Calculated properties

Experiment gives undoped SrNb2O6 (P21/c) a band gap of 4.18 eV (powder, UV-vis diffuse reflectance absorption edge). According to HSE, a S-on-O substitution (site 5 of 6) in monoclinic strontium metaniobate (1 in 24) has a calculated largest eigenvalue gap in the neighborhood of the Fermi level of 3.137 eV and a calculated HOMO-LUMO gap of 3.137 eV.
According to r²SCAN, TiMn3 [P3m1, no. 156] has a DOS within ~0.4 eV of EF of 0.972 states/eV per atom, a DOS spin polarization near EF of 24.70 % and a largest local magnetic moment (spin contribution) of 3.440 μ_B.
According to GGA-PBEsol, Mo substituting for Ti in Ti3Al [P63/mmc] (1 in 18) has a calculated HOMO-LUMO gap of 0.000 eV.
At the HSE level, the (010) facet of Y2ScZr3N6 [C2/m, no. 12] (9.8 Å film) (remark: doubtful: it includes the strain energy of another functional's geometry) shows a surface energy γ of 2.55 J/m².
At the GGA-PBEsol level, the (010) facet of MgAg2SiSSe3 [Cm, no. 8] (16.2 Å film) shows an EA of 4.43 eV.
At the GGA-PBEsol level, a neutral Ge vacancy (3-fold site) in Pt3Pd3Ge2Si [P3] (27-atom cell) shows a mean outward displacement of first-shell atoms from the defect site of -0.138 angstrom and a displacement d_max of the most displaced host atom of 0.154 angstrom.
According to SCAN+rVV10, a Ba-on-La substitution in LaPd4Se2 [P4_2/mnm, no. 136] (1 in 4) (remark: doubtful: it includes the strain energy of another functional's geometry) has an energy of substitution of 0.81 eV.
According to r2SCAN+D3(BJ), the (10-10) facet of ScAgGa [P-62m, no. 189] (12.8 Å film) has a workfunction of 3.95 eV.
According to HSE, Cd2GeSe4 [I-42m, no. 121] has a lattice constant a of 6.185 angstrom and a unit-cell edge length c of 10.63 angstrom.
At the r2SCAN+SOC level, a W-on-Sc substitution in Heusler ScPd2Sn [Fm-3m, no. 225] (1 in 8) shows an energy of substitution of 4.12 eV.
At the N12-SX level, a (10-10) film of AlSiO3 (about 8 Å thick (on the ordered crystal's own axes), with Se for the outermost O) shows a valence band maximum below the vacuum level of 5.41 eV.
At the MS1 level, neutral interstitial Al in La2AlSi [Amm2, no. 38] (48-atom cell) shows a DOS within ~0.4 eV of EF of 0.745 states/eV per atom.
At the r2SCAN+D3(BJ) level, SrCaPd2CuGe3 [P1] (remark: doubtful: it includes the strain energy of another functional's geometry) shows an E_f of -0.64 eV per atom.
At the GGA-PBEsol level, a neutral Zn vacancy defect (next to 4 Se) in ordered Cd0.5Zn0.5S0.25Se0.75 [Amm2, no. 38] (32-atom cell) (remark: doubtful: the moment doesn't fit the electron count, so bands are partly filled on this k-mesh) shows a calculated largest eigenvalue gap in the neighborhood of the Fermi level of 0.797 eV and a calculated HOMO-LUMO gap of 0.000 eV.
According to MS-B86bl, a Sb-on-Bi substitution in Ca2BiAsO6 [Cmc2_1, no. 36] (1 in 4) (remark: doubtful: it includes the strain energy of another functional's geometry) has an energy of substitution of -0.38 eV.
According to HSE, an In-on-Cd substitution (site 2 of 2) in Cd2HgS3 [P6_3mc, no. 186] (1 in 12) has a calculated largest eigenvalue gap in the neighborhood of the Fermi level of 1.090 eV and a calculated HOMO-LUMO gap of 0.000 eV.
According to optB88-vdW, HfAgCuIn [F-43m, no. 216] (remark: doubtful: it includes the strain energy of another functional's geometry) has an E_f of -0.05 eV per atom.
At the r2SCAN-L level, Ti3VPdSi3 [Pm, no. 6] shows a DOS within ~0.4 eV of EF of 0.895 states/eV per atom.
According to DD-RSH-CAM, an In-on-B substitution (site 2 of 3) in AlB5N6 [C2, no. 5] (1 in 20) has a calculated largest eigenvalue gap in the neighborhood of the Fermi level of 5.684 eV and a calculated HOMO-LUMO gap of 5.684 eV.
At the GGA-PBEsol level, the (11-20) surface of CdInAsS [R3m] (6.3 Å film) shows an EA of 4.17 eV.
According to SCAN+rVV10, Tl2VCl6 [Fm-3m, no. 225] has a magnetic moment per atom of 0.11 μB per atom.
According to GGA-PBEsol, CoPtPdNi5 [P4/mmm] has a magnetic moment per atom of 0.68 μB per atom.
According to vdW-DF-C09, YRuO3 [Pnma, no. 62] has a magnetic moment per atom of 0.11 μB per atom.
According to vdW-DF3-opt1, CuInSn2 [P4/mmm, no. 123] (remark: doubtful: it includes the strain energy of another functional's geometry) has an E_f of 0.07 eV per atom.
At the PET-OMat-S (machine-learned potential) level, the (110) facet of NbNi [P4/mmm, no. 123] (5.7 Å film) shows a surface energy γ of 2.15 J/m².
According to optB88-vdW, Pt substituting for Ir in Mg6IrZn [I4/mmm] (11.1% Pt) has a DOS within ~0.4 eV of EF of 0.317 states/eV per atom.
At the HSE level, an In-on-Mg substitution in MgGa2Se2Te2 [C2, no. 5] (1 in 5) (remark: doubtful: it includes the strain energy of another functional's geometry) shows an energy of substitution of 2.22 eV.
At the r2SCAN+rVV10 level, the (11-20) facet of Y2SiSe [R-3m, no. 166] (10.1 Å film) shows a DOS within ~0.2 eV of EF of 0.521 states/eV per atom.
At the r2SCAN+rVV10 level, the (110) facet of TaNi2Al [Fm-3m, no. 225] (10.5 Å film) shows a workfunction of 4.57 eV.
At the HSE level, NiCu2Sn4 [R-3m] shows a calculated E_gap of 0.00 eV.
According to PET-MAD-S 1.6 (machine-learned potential), Ag6Cu [R-3m, no. 166] has a bulk elastic modulus of 93 GPa.
According to LDA, TiPdIn [P-62m, no. 189] has a DOS within ~0.4 eV of EF of 0.734 states/eV per atom.